Computed values

Q: What does DFT (PBE) give for 2H-Si0.5Ge0.5?
A: The volume per atom is 22.1 Å³ per atom.

Task: estimate the Stillinger-Weber (force field) result for 18R-ZnS (R3m).
Answer: volume per atom 19.7 Å³ per atom
Experiment gives ZnS (16-layer polytype, P63mc) a volume of 19.78 Å³/atom (diffraction).

Task: estimate the DFT (PBE) result for trigonal Mg4S2SeTe (P3m1) (biaxially strained by -4.5% in the (0001) plane).
Answer: strain energy per atom 30.24 meV atom⁻¹ and average of the two in-plane principal stresses (tension taken as positive) -4.239 GPa

Q: What does DFT (PBE) give for hexagonal NaLaPt10 (P6/mmm) (remark: doubtful: it includes the strain energy of another functional's geometry)?
A: The heat of formation is -0.43 eV atom⁻¹.